[MACE-MPA-0+D3(BJ) (machine-learned potential)] rhombohedral La2GeBr2 in R-3m: B0 = 20 GPa
[PET-OMat-S+D3(BJ) (machine-learned potential)] tetragonal LiAgGa2S4 in I-42m: B0 = 60 GPa
[MACE-MPA-0 (machine-learned potential)] monoclinic LuScSi2O7 in C2: B0 = 153 GPa
[PET-OMat-S+D3(BJ) (machine-learned potential)] InGaS2 in P-6m2: B0 = 32 GPa
[MACE-MPA-0 (machine-learned potential)] TiIr2Al in P4/mmm: B0 = 261 GPa
[GFN1-xTB (tight binding)] rhombohedral AgCuCl2 in R-3m: B0 = 74 GPa
[PET-OMat-S (machine-learned potential)] SnSi4C5 in I-4m2: B0 = 186 GPa
[PET-MAD-S 1.6 (machine-learned potential)] tetragonal W2Ge3C5 in I-4m2: B0 = 193 GPa
[PET-OMat-S (machine-learned potential)] orthorhombic FePd2Pt in Pmmm: B0 = 107 GPa
[LDA] cubic Cd3In in Pm-3m: B0 = 63 GPa
[AM05] rock-salt NaBr in Fm-3m: B0 = 19 GPa [observed: bulk modulus = 19.9 GPa (298 K)]
[GFN1-xTB (tight binding)] ZrMoSe4 in P-6m2 (remark: doubtful: it relaxed to a cell whose proportions differ from the given one's by over 8%): B0 = 46 GPa
[LDA] cubic Li2AgBi in Fm-3m: B0 = 55 GPa
[GGA-PBEsol] tetragonal Ba2ZrSnO6 in P4/mmm: B0 = 158 GPa
[PET-OMat-S (machine-learned potential)] GaAl4P5 in R3m: B0 = 81 GPa
[SevenNet-l3i5 (machine-learned potential)] trigonal CuGaO2 in P3m1: B0 = 114 GPa [observed: CuGaO2 (delafossite, R-3m): bulk modulus = 202 GPa (powder)]